When ordered InP0.8As0.2 [I-4] is calculated with PET-OMat-S+D3(BJ) (machine-learned potential) (remark: without LO-TO splitting), the top zone-centre optical mode is 334 1/cm.
We ran PBE on La2WMoN6 [Pmm2] and found that its calculated energy gap is 0.0 eV.
When Cs4HfSnCl12 [R-3m] (-3% (10-10) biaxial strain) is calculated with LDA, the average volume per atom is 26 Å³ per atom.
When Sr3O2Se [I4/mmm] is calculated with PBEsol, the lowest Γ-point phonon frequency excluding acoustic modes (imaginary reported as negative) is -103.9 1/cm.
When LiCoPO4 [I-4] is calculated with r²SCAN, the largest single-site spin moment (m_max) is 2.663 μB. In experiments on LiCoPO4 (olivine, orthorhombic, Pnma), the ordered moment is 3.54 μB (single crystal, for Co, 2 K, single-crystal neutron diffraction).
We ran rev-vdW-DF2 on Sc2MnGeTe5 [P3m1] and found that its enthalpy of formation is -0.7 eV atom⁻¹.
When TiO2 [Pnma] is calculated with PBE (remark: without LO-TO splitting), the top zone-centre optical mode is 983 1/cm. Experimentally, TiO2 (P42/mnm) has a highest zone-centre phonon of 828 cm⁻¹ (300 K, polarised Raman).
When NiSi [Pmmn] (-2.25% uniaxial strain along [100], other dimensions held) is calculated with r²SCAN, the average distance from each atom to its closest neighbor is 2.335 Å, the min. Si–1NN distance is 2.335 Å and the d_max from Si to its first coordination shell is 2.352 Å.
We ran RPBE on ordered Hf0.5Zr0.5NbO4 [Pm] (remark: doubtful: it includes the strain energy of another functional's geometry) and found that its enthalpy of formation is -2.7 eV atom⁻¹.
We ran MACE-MPA-0 (machine-learned potential) on ordered In0.5Ga0.5P0.5As0.5 [R3m] (remark: without LO-TO splitting) and found that its top zone-centre optical mode is 328 1/cm.
When In3GaP4 [Amm2] is calculated with PET-MAD-S 1.6 (machine-learned potential), the average volume per atom is 24 Å³ per atom.
We ran PBEsol on half-Heusler TiPtSn [F-43m] (remark: without LO-TO splitting) and found that its top zone-centre optical mode is 217 1/cm.
We ran PBE on Pt2Si (diplatinum silicide) [P6_3/mmc] and found that its density of states within about 0.2 eV of the Fermi energy is 0.410 states/eV per atom.
We ran PBEsol on PtHgIn [P3m1] ((0001) in-plane biaxial strain of -3.6%, no out-of-plane cell relaxation) and found that its density of states within about 0.2 eV of the Fermi energy is 0.381 states/eV per atom, its strain-induced change in total energy is 45.37 meV atom⁻¹ and its mean biaxial stress (tension positive) is -9.998 GPa.
When ordered Ga0.8In0.2P0.8As0.2 [R3m] is calculated with PBEsol, the ρ is 4.550 g/cm3, the average distance from each atom to its closest neighbor is 2.380 Å, the lattice constant a is 3.936 Å, the c-axis lattice parameter is 48.36 Å and the average nearest-neighbor distance at the 4-coordinate In site is 2.492 Å.
When MgZn2O3 [P3m1] (P3m1 order with 33% unlike pairs) is calculated with PBEsol, the average volume per atom is 12 Å³ per atom.
When fluorite hafnium oxide is calculated with PBE, the total energy with respect to the Pca21 structure is 61.72 meV atom⁻¹.
When Mn2CoAuSb2 [R3m] is calculated with PET-OMat-S (machine-learned potential) (remark: without LO-TO splitting), the top zone-centre optical mode is 240 1/cm.
We ran PBE0@PBE on BN (boron nitride) [F-43m] (at 1.5 GPa) and found that its calculated smallest valence-to-conduction band gap at the same k-point is 11.35 eV. In experiments on BN (hexagonal (layered), P63/mmc), the smallest direct gap is 6.42 eV (film, 300 K, photocurrent excitation spectroscopy).
When Ca2AuAs [Fm-3m] (-1.5% (110) biaxial strain) is calculated with CHGNet 0.3.0 (machine-learned potential), the lowest Γ-point phonon frequency excluding acoustic modes (imaginary reported as negative) is 25.91 1/cm.
We ran r²SCAN on cubic aluminum nitride [F-43m] (uniaxial strain ∥ [001]: +2%) and found that its strain-induced change in total energy is 2.652 meV atom⁻¹ and its axial stress under uniaxial loading (tensile positive) is 4.205 GPa.
When HfGeSi2O8 [P3] is calculated with PBE, the enthalpy of formation is -2.6 eV atom⁻¹.
We ran MACE-MPA-0 (machine-learned potential) on α-boron oxide [P3_121] and found that its average volume per atom is 10 Å³ per atom. Measurements on B2O3 (P3121) find a volume of 9.05 Å³/atom (diffraction).
When AlVO4 (aluminum vanadate) [P-42_1m] is calculated with SevenNet-0 (machine-learned potential) (remark: without LO-TO splitting), the top zone-centre optical mode is 895 1/cm.